Simulation summary

We ran DFT (r2SCAN) on ordered Hf0.25Ti0.75Si0.5Ge0.5 (space group Pm) (+0.5% [001] uniaxial strain) and found that its unit cell dimension a is 5.101 Å, its lattice constant b is 3.709 Å, its length of lattice vector c is 6.750 Å, its theoretical density is 6.807 g/cm^3, its mean NN distance is 2.546 Å and its minimum first-shell coordination distance d_min of Si is 2.403 Å. We ran DFT (r2SCAN) on C40 tantalum disilicide and found that its cell volume per atom is 14.4 Å³/atom. In the lab, it shows a volume of 14.47 Å³/atom (diffraction). When CoNiAgCu (space group Pmm2) (-0.5% [001] uniaxial strain) is calculated with DFT-LDA, the net spin moment is 0.47 μB/atom. When C2H6Hg (space group P2_1/c) is calculated with HSE06+D3, the cell volume per atom is 11.2 Å³/atom. When Ru3Ni (space group Pmm2) ((001) in-plane biaxial strain of -1.5%) is calculated with rev-vdW-DF2, the cell volume per atom is 12.8 Å³/atom. We ran B3LYP on Li2HPS4 (space group P1) and found that its calculated electronic band gap is 4.05 eV. When SnSe (tin(II) selenide) (space group P2_1/m) is calculated with hybrid DFT (HSE06), the calculated minimum direct band gap is 1.058 eV and the directionally averaged hole effective mass (harmonic mean) is 0.148 m₀. As measured, SnSe (Pnma) has a smallest direct gap of 1.3 eV (bulk). As measured, SnSe (orthorhombic, distorted NaCl, Pnma) has a hole mass of 0.15 m_e. We ran DFT (PBEsol) on VAlO3 (space group P6_3/mmc) and found that its net spin moment is 0.40 μB/atom. We ran DFT-LDA on SbTeSe3 (space group P2_1/m) (at a pressure of 6 GPa) and found that its D(E) averaged from about 0.2 eV below to about 0.2 eV above EF is 0.171 states/eV per atom. We ran hybrid DFT (HSE06) on Fe5Co2Pt (space group R3m) (+4.5% biaxial (0001) strain at constant perpendicular cell length) and found that its D(E) averaged from about 0.2 eV below to about 0.2 eV above EF is 0.292 states/eV per atom, its spin polarization near the Fermi level is -14.00 %, its maximum spin magnetic moment on a single atom is 3.422 μ_B, its strain energy is 58.47 meV/atom and its mean in-plane stress σ∥ (positive = tensile) is 14.82 GPa. When Fe3PtO (space group Pm-3m) (ferromagnetic alignment) is calculated with DFT-LDA, the calculated electronic band gap is 0.00 eV. When C6Al2Cl10N2S4 (space group P-1) is calculated with rVV10, the cell volume per atom is 21.6 Å³/atom. As measured, it has a volume of 22.63 Å³/atom (293 K, diffraction).